Computed values

Calculations on Mg3Mn2HgTe6 (space group P3m1) with r2SCAN+rVV10 (remark: not the ground state) yield a me* of 0.17 m_e.

With BLYP, we obtain for Fe2NiPd (space group Cmmm) an electronic density of states near the Fermi level (within about 0.2 eV) of 0.717 states/eV per atom, a mean carrier speed at the Fermi energy of 3.994 10⁵ m/s, a DOS spin polarization near EF of -60.62 % and a largest local magnetic moment (spin contribution) of 2.806 μ_B.

With DFT-PBEsol, we obtain for AuGa2 (space group Ibam) a cell volume per atom of 17.6 Å3/atom. Experimentally, AuGa2 (Fm-3m) has a volume of 18.57 Å³/atom (diffraction).

Calculations on Li4AgCl5 (space group R3m) with DFT-r2SCAN yield a ρ of 2.409 g/cm^3, an average nearest-neighbor distance of 2.375 Å, a unit-cell parameter a of 3.902 Å, a lattice constant c of 49.06 Å and a mean distance d_avg of the 4 nearest atoms from the Cl site of 2.417 Å.

Calculations on Li2Ni3Si (space group R-3m) with RPA@r2SCAN yield a ΔHf of -0.25 eV/atom.

With DFT (LDA), we obtain for ordered Rb0.5Li0.5Br (space group P4/nmm) a computed energy band gap of 3.49 eV.

Calculations on LiSr2NSe (space group P4/mmm) with DFT-PBEsol (remark: doubtful: the gap is so narrow that the bands may be crossed or inverted) yield a computed energy band gap of 0.12 eV.

Calculations on ordered Hf0.5Ti1.5Ga (space group P-3m1) with MACE-MPA-0 (machine-learned potential) yield a G_VRH of 74.40 GPa, a Young's modulus (Voigt–Reuss–Hill average) of 187.2 GPa, a stiffness matrix element C11 of 239.2 GPa, a stiffness matrix element C12 of 104.0 GPa, a stiffness matrix element C13 of 63.86 GPa and a stiffness matrix element C33 of 226.0 GPa.

With DFT-r2SCAN, we obtain for Cs4TlF5 (space group I4) a lowest Γ-point phonon frequency excluding acoustic modes (imaginary reported as negative) of 31.58 cm⁻¹, a ⟨ε∞⟩ of 2.515, an orientationally averaged refractive index in the long-wavelength limit of 1.586 and a refractive index difference ne − no of 0.002.

Calculations on Sb3AlNAs3 (space group Cm) (-3% biaxial strain in the (001) plane) with DFT-PBEsol yield a cell volume per atom of 23.2 Å3/atom.

Calculations on CaZnGa2Si (space group Imm2) with AM05 yield an electronic density of states near the Fermi level (within about 0.2 eV) of 0.218 states/eV per atom.

Calculations on B3 beryllium telluride with DFT-r2SCAN yield a unit-cell parameter a of 5.657 Å, a ρ of 5.012 g/cm^3, an average nearest-neighbor distance of 2.450 Å, a shortest center-to-vertex distance in the Be coordination polyhedron of 2.450 Å and a longest Be bond length in the first coordination shell of 2.450 Å. In the lab, it shows a = 5.627 Å (zincblende) and a density of 5.09 g/cm³.